{"compound": "ordered LaY2Sn0.5Si0.5C", "space_group": "#139", "method": "PET-MAD-S 1.6 (machine-learned potential)", "bulk modulus [GPa]": 76}
{"compound": "B20 RuGe", "system": "+0.75% equibiaxial strain in (111)", "method": "DFT-r2SCAN", "lowest optical phonon at the zone centre (negative if imaginary) [cm⁻¹]": 119.6, "mean lattice thermal conductivity at 300 K [W/(m K)]": 8.482, "lattice thermal conductivity across the c axis at 300 K [W/(m K)]": 8.470, "lattice thermal conductivity along the c axis at 300 K [W/(m K)]": 8.507, "mean lattice thermal conductivity at 300 K with a single isotope of each element [W/(m K)]": 8.794}
{"compound": "Al7Sb", "space_group": "#187", "method": "DFT-r2SCAN", "density of states within about 0.2 eV of the Fermi level [states/eV per atom]": 0.460}
{"compound": "Ru2Ge3", "space_group": "#116", "system": "+1.5% equibiaxial strain in (001)", "lab value": "unstrained Ru2Ge3 (high-temperature, P-4c2): band gap 0.34 eV (thermal gap)", "method": "DFT-HSE06", "calculated band gap [eV]": 0.65}
{"compound": "pyrite-type magnesium peroxide", "lab value": "MgO2 (Pa-3): optical gap 4.41 eV (nanostructure, UV-Vis absorption)", "method": "DFT-HSE06", "calculated band gap [eV]": 6.24}
{"compound": "PtNbTa2", "space_group": "#225", "method": "rMS-RPBEl", "calculated band gap [eV]": 0.00}
{"compound": "Ru5TaSi4", "space_group": "#123", "system": "-0.75% equibiaxial strain in (110)", "method": "DFT-r2SCAN", "volume [Å³/atom]": 12.9}
{"compound": "antifluorite magnesium silicide", "lab value": "smallest direct gap 2.17 eV (roughly, at 77 K, by reflectivity)", "method": "LC-ωPBE", "calculated smallest direct gap [eV]": 6.921}
{"compound": "SnIrCa", "space_group": "#129", "system": "(001) biaxial strain, ε∥ = +3%, ε⊥ = 0", "method": "DFT-HSE06", "lowest optical phonon at the zone centre (negative if imaginary) [cm⁻¹]": 85.23}
{"compound": "AlRhCo2", "space_group": "#123", "method": "DFT-PBEsol", "density of states within about 0.2 eV of the Fermi level [states/eV per atom]": 1.456, "mean Fermi velocity [10⁵ m/s]": 1.942, "spin polarisation near the Fermi level [%]": -63.83, "largest spin moment on one atom [μB]": 1.627}
{"compound": "LiScNiSi", "space_group": "F-43m", "system": "-1.2% biaxial strain in the (001) plane", "method": "Hartree-Fock", "lowest optical phonon at the zone centre (negative if imaginary) [cm⁻¹]": 182.2}
{"compound": "HfPtNiZn", "space_group": "F-43m", "system": "+2% biaxial strain in the (111) plane", "method": "DFT-r2SCAN", "remark": "without LO-TO splitting", "highest zone-center phonon frequency [cm-1]": 184}
{"compound": "CuNbTaHf", "space_group": "#216", "system": "in the unit cell of HfTaNbIr", "method": "rSCAN", "calculated band gap [eV]": 0.00}
{"compound": "In2Sc2LaN5", "space_group": "#44", "method": "DFT-HSE06", "calculated smallest direct gap [eV]": 1.804}
{"compound": "BaCu2O2", "space_group": "I41/amd", "system": "+4.5% shear strain between [100] and [001]", "method": "r²SCAN+D3(BJ)", "energy relative to the unstrained cell [meV/atom]": 1.881, "shear stress [GPa]": 0.827}
{"compound": "PtCuW2", "space_group": "#47", "method": "r²SCAN+rVV10", "density of states within about 0.2 eV of the Fermi level [states/eV per atom]": 0.484, "mean Fermi velocity [10⁵ m/s]": 5.307}
{"compound": "W3Cr", "space_group": "Fm-3m", "method": "DFT-HSE06", "lowest optical phonon at the zone centre (negative if imaginary) [cm⁻¹]": 176.1}
{"compound": "InZn2Lu", "space_group": "#225", "method": "PET-OMat-S (machine-learned potential)", "shear modulus (Hill average) [GPa]": 22.52, "Young's modulus (Hill average) [GPa]": 60.74, "elastic constant C11 [GPa]": 89.57, "elastic constant C12 [GPa]": 55.40, "elastic constant C44 [GPa]": 27.09, "Poisson's ratio (Hill average)": 0.348}
{"compound": "LiK2P", "space_group": "#160", "method": "WC", "remark": "doubtful", "hole mass (harmonic mean over directions) [m_e]": 0.412}
{"compound": "CuRuP", "space_group": "#216", "method": "SevenNet-l3i5 (machine-learned potential)", "shear modulus (Hill average) [GPa]": 22.33, "Young's modulus (Hill average) [GPa]": 63.99, "elastic constant C11 [GPa]": 233.7, "elastic constant C12 [GPa]": 121.8, "elastic constant C44 [GPa]": 10.72, "Poisson's ratio (Hill average)": 0.433}
{"compound": "Be2HgZnTe4", "space_group": "Cm", "method": "DFT-HSE06", "mean distance from the Te site to its 4 nearest neighbours [Å]": 2.605}
{"compound": "Pt4CrV", "space_group": "#47", "system": "[010] axis strained uniaxially by +3%", "method": "DFT-r2SCAN", "remark": "doubtful", "volume [Å³/atom]": 14.7}
{"compound": "ordered TiTa0.5Nb0.5Cu4", "space_group": "#12", "system": "+2% equibiaxial strain in (010)", "method": "HISS", "volume [Å³/atom]": 13.8}
{"compound": "ordered Sc0.5Ga0.25Al0.25N", "space_group": "#10", "method": "DFT-PBEsol", "formation energy [eV/atom]": -1.38}